Formula & Symmetry & lab value & Functional & Remark & net magnetic moment μ [Bohr magnetons per atom] \\
\hline
BaGaAlO4 & C2 & - & DFT-HSE06 & - & 0.00 \\
Cd$_4$ZnO$_5$ & R$\bar{3}$m, no. 166 & - & DFT-HSE06 & - & 0.00 \\
CaY$_2$Ge$_4$O$_{12}$ & Cmme, no. 67 & - & DFT-r2SCAN & - & 0.00 \\
B2 TiZn & Pm$\bar{3}$m, no. 221 & - & DFT-r2SCAN & - & 0.00 \\
ferroelectric LiTaO3 & R3c & - & DFT-HSE06 & - & 0.00 \\
ZnBeTe2 & P-4m2 & - & r²SCAN+rVV10 & - & 0.00 \\
Li$_5$AsSe$_4$Br$_2$ & Amm2, no. 38 & - & r²SCAN+rVV10 & - & 0.00 \\
PrPt & Cmcm & - & DFT-r2SCAN & 4f moments left out & 0.00 \\
FeGeSi$_{30}$ & P1, no. 1 & - & DFT-r2SCAN & - & 0.00 \\
Zr$_{10}$Ga$_3$Bi$_3$ & P$\bar{6}$2m, no. 189 & - & DFT-r2SCAN & - & 0.00 \\
SrIn2P2 & P63/mmc & - & r²SCAN+rVV10 & - & 0.00 \\
Li$_8$Pb$_3$ & R$\bar{3}$m, no. 166 & - & r²SCAN+rVV10 & - & 0.00 \\
AuTe2I & Pmma & - & r²SCAN+rVV10 & - & 0.00 \\
Sc$_2$TeSe$_2$ & Immm, no. 71 & - & DFT-HSE06 & - & 0.00 \\
YNiIn$_2$ & Cmcm, no. 63 & - & DFT-r2SCAN & - & 0.00 \\
silver(I) selenide & Pnma, no. 62 & - & DFT-HSE06 & - & 0.00 \\
Ga$_4$Sb$_3$P & P$\bar{4}$3m, no. 215 & - & r²SCAN+rVV10 & - & 0.00 \\
TiSn4O10 & P-1 & - & DFT-r2SCAN & - & 0.00 \\
chalcopyrite BeSiAs$_2$ & I$\bar{4}$2d, no. 122 & - & DFT-HSE06 & - & 0.00 \\
K$_2$Si$_2$S$_5$ & C2/c, no. 15 & - & r²SCAN+rVV10 & - & 0.00 \\
Fe2P-type dimanganese phosphide & P$\bar{6}$2m, no. 189 & - & DFT-r2SCAN & the magnetic order is undecided & 1.37 \\
Sc$_5$Sb$_4$S & I4/mmm, no. 139 & - & r²SCAN+rVV10 & - & 0.00 \\
FeGaO3 & R-3 & FeGaO3 (orthorhombic Pc2_1n, Pna21): saturation moment per atom 0.09 μB (ceramic, 5 K, vibrating sample magnetometry) & r²SCAN+U & - & 0.00 \\
Sr$_3$Bi$_2$O & Cmcm, no. 63 & - & r²SCAN+rVV10 & - & 0.00 \\
RbMoBr$_3$Cl$_3$ & Cm, no. 8 & - & r²SCAN+U+rVV10 & the magnetic order is undecided & 0.12 \\
Sc$_5$GeS$_5$ & C2/m, no. 12 & - & r²SCAN+rVV10 & - & 0.00 \\
Y$_3$Si$_4$ & Cmcm, no. 63 & - & r²SCAN+rVV10 & - & 0.00 \\
MoPt$_2$ & Immm, no. 71 & - & r²SCAN+rVV10 & - & 0.00 \\
Ac$_4$GeSe$_3$ & R$\bar{3}$m, no. 166 & - & DFT-r2SCAN & - & 0.00 \\
Ti$_2$Sn$_3$O$_{10}$ & P$\bar{4}$2$_1$m, no. 113 & - & DFT-r2SCAN & - & 0.00 \\
CuCdAlTe3 & Cc & - & DFT-r2SCAN & - & 0.00 \\
Rb3Nb(O2)4 & I-42m & - & DFT-r2SCAN & - & 0.00 \\